{"compound": "Au2O3", "space_group": "Fdd2", "system": "(010) surface, 12.8 Å film", "method": "PBE+D4", "remark": "doubtful: it includes the strain energy of another functional's geometry", "surface energy σ [J/m2]": 1.41}
{"compound": "SnSi4C5", "space_group": "P3m1", "system": "Sc substituting for Sn, 1 in 4", "method": "PET-OMat-S (machine-learned potential)", "ΔE_sub [eV]": -1.36}
{"compound": "ordered In₀.₃₇₅Al₀.₆₂₅P", "space_group": "Cm", "system": "Sb_P (site 8 of 8), 1 in 16", "method": "PW91", "remark": "doubtful: it includes the strain energy of another functional's geometry", "ΔE_sub [eV]": 1.16}
{"compound": "awaruite (Ni₃Fe)", "method": "DFT (LDA)", "density of states within about 0.4 eV of the Fermi energy [states/eV per atom]": 0.899, "spin polarisation near the Fermi level [%]": -60.18, "largest single-site spin moment (m_max) [Bohr magnetons]": 2.794, "experiment": "ordered moment = 2.75 μB (for Fe, neutron diffraction)"}
{"compound": "NbP", "space_group": "Imm2", "system": "Si_P (site 1 of 2), under +0.75% of biaxial strain in the (100) plane, 1 in 18", "method": "DFT (PBEsol)", "a-axis length [Å]": 3.302, "unit cell dimension b [Å]": 3.344, "unit-cell parameter c [Å]": 11.37, "average distance from the impurity site to the 6 nearest atoms [Å]": 2.564, "relative change in volume per atom [%]": 0.059}
{"compound": "Al₃As₂Sb", "space_group": "P3m1", "system": "(11-20) slab, 8.3 Å film", "method": "vdW-DF2", "remark": "doubtful: it includes the strain energy of another functional's geometry", "surface energy σ [J/m2]": 0.60}
{"compound": "ordered Mg₀.₅Hg₀.₂₅Zn₀.₂₅Te", "space_group": "R3m", "method": "PET-MAD-S 1.6 (machine-learned potential)", "volume [Å3/atom]": 32.8}
{"compound": "Janus SnSSe", "space_group": "P3m1", "system": "sheet, 2 layers", "method": "DFT (LDA)", "remark": "doubtful", "conduction band minimum below the vacuum level [eV]": 5.28}
{"compound": "ordered GaAs₀.₄Sb₀.₆", "space_group": "R3m", "system": "(11-20) slab, 8.5 Å film", "method": "DFT (PBEsol)", "conduction band minimum below the vacuum level [eV]": 3.86}
{"compound": "ordered Ba₀.₅Ca₀.₅Si₂", "space_group": "C222₁", "method": "DFT (PBEsol)", "a-axis length [Å]": 9.104, "unit cell dimension b [Å]": 9.298, "unit-cell parameter c [Å]": 6.523, "crystallographic density Dx [g/cm^3]": 3.486, "mean nearest-neighbour distance [Å]": 2.641, "min. internuclear distance [Å]": 2.353}
{"compound": "CoFe", "space_group": "P21/m", "method": "DFT (PBE)", "a-axis length [Å]": 2.470, "unit cell dimension b [Å]": 4.014, "unit-cell parameter c [Å]": 4.703, "crystallographic density Dx [g/cm^3]": 8.314, "mean nearest-neighbour distance [Å]": 2.431, "β (conventional cell) [degrees]": 100.5, "experiment": "CoFe (phase not stated): density = 8031 kg/m³"}
{"compound": "3R-MoTe₂", "system": "free-standing 2D crystal, 3 layers", "method": "DFT (LDA)", "remark": "doubtful", "conduction band minimum below the vacuum level [eV]": 4.15, "experiment": "MoTe2 (P63/mmc): electron affinity = 4.14 eV (film, 5.6 nm, UPS valence edge combined with the Tauc gap)"}
{"compound": "fluorite-type LuH₂", "system": "V_H×, 24-atom cell, H-rich", "method": "DFT (PBEsol)", "E_f [eV]": 1.46}
{"compound": "MoPt2-type VNi₂", "system": "(100) slab, 6.3 Å film", "method": "DFT (PBE)", "WF [eV]": 4.40}
{"compound": "bcc Fe", "space_group": "Im-3m", "method": "DFT (PBE)", "density of states within about 0.2 eV of the Fermi energy [states/eV per atom]": 0.961, "⟨vF⟩ [10⁵ m/s]": 3.975, "spin polarisation near the Fermi level [%]": 47.77, "largest single-site spin moment (m_max) [Bohr magnetons]": 2.194, "experiment": "ordered moment = 2.175 μB (α, for Fe, 300 K, spin moment)"}
{"compound": "ZrTa₃C₄", "space_group": "Pm-3m", "method": "r2SCAN+D3(BJ)-ATM", "formation energy from the elements [eV/atom]": -0.84}
{"compound": "YScInN₃", "space_group": "I4mm", "method": "DFT (PBEsol)", "remark": "without LO-TO splitting", "highest-frequency Γ mode without LO–TO splitting [1/cm]": 578}
{"compound": "anti-La2O3-type Mg₃Sb₂", "system": "Ga_Mg (7-fold site), 1 in 27", "method": "DFT (r2SCAN)", "remark": "doubtful", "ΔE_sub [eV]": 1.27}
{"compound": "CaF2", "space_group": "Pmc21", "system": "(010) surface, 16.7 Å film", "method": "DFT (PBEsol)", "calculated min. direct gap [eV]": 5.808, "experiment": "bulk CaF2 (Fm-3m): smallest direct gap = 12.1 eV (far-UV reflectance)"}
{"compound": "Y₂Ni₂SiTe", "space_group": "R3m", "method": "PET-OMat-S+D3(BJ) (machine-learned potential)", "volume [Å3/atom]": 19.3}
{"compound": "Ca₂CuO₃", "space_group": "Immm", "system": "(010) slab, 3.8 Å film", "method": "DFT (PBEsol)", "surface energy σ [J/m2]": 1.19}
{"compound": "luzonite-type In₀.₇₅Ga₀.₂₅As", "space_group": "P-43m", "method": "HSE03", "calculated widest gap in the density of states around EF [eV]": 0.672, "calculated E_LUMO − E_HOMO [eV]": 0.672, "experiment": "In0.75Ga0.25As (alloy, F-43m): band gap = 0.57 eV (13 K, photoluminescence)"}
{"compound": "Hf₂Ga", "space_group": "I4/mcm", "method": "DFT (r2SCAN)", "volume [Å3/atom]": 19.5, "experiment": "volume = 19.74 Å³/atom (diffraction)"}
{"compound": "hcp Os", "system": "Ru_Os, 1 in 36", "method": "DFT (PBE)", "a-axis length [Å]": 2.753, "unit-cell parameter c [Å]": 4.346, "average distance from the impurity site to the 12 nearest atoms [Å]": 2.722, "relative change in volume per atom [%]": -0.100}
{"compound": "WMoAl10", "space_group": "P312", "system": "neutral Mo-on-Al antisite (site 2 of 5), 48-atom cell, from the pure elements", "method": "DFT (PBEsol)", "remark": "doubtful", "E_f [eV]": 0.52}
{"compound": "B8 MgTe", "system": "(10-10) slab, 10.9 Å film", "method": "PBE+D4", "surface energy σ [J/m2]": 0.65}
{"compound": "TaW₂", "space_group": "Fmmm", "method": "DFT (r2SCAN)", "remark": "doubtful: it includes the strain energy of another functional's geometry", "formation energy from the elements [eV/atom]": -0.06}
{"compound": "RuCoGeSi", "space_group": "P2₁", "system": "(100) slab, 13.9 Å film", "method": "DFT (PBEsol)", "density of states within about 0.2 eV of the Fermi energy [states/eV per atom]": 0.548, "spin polarisation near the Fermi level [%]": -10.18, "largest single-site spin moment (m_max) [Bohr magnetons]": 0.622}
{"compound": "ordered Hf₀.₈Zr₀.₂N", "space_group": "Cm", "system": "V_Hf× (site 2 of 4), 30-atom cell", "method": "DFT (r2SCAN)", "density of states within about 0.4 eV of the Fermi energy [states/eV per atom]": 0.283}
{"compound": "CdCl₂", "space_group": "R-3m", "method": "PBEsol+D3", "calculated widest gap in the density of states around EF [eV]": 3.208, "calculated E_LUMO − E_HOMO [eV]": 3.208, "experiment": "band gap = 6.4 eV (single crystal, near-normal-incidence reflectance)"}
{"compound": "Fe4Mn3Pt", "space_group": "P4/mmm", "method": "DFT (PBE)", "net magnetization [μ_B/atom]": 1.84}
{"compound": "SnPtSSe₃", "space_group": "P3m1", "system": "Sb_S, 1 in 4", "method": "MACE-MPA-0 (machine-learned potential)", "remark": "doubtful: it includes the strain energy of another functional's geometry", "ΔE_sub [eV]": 1.23}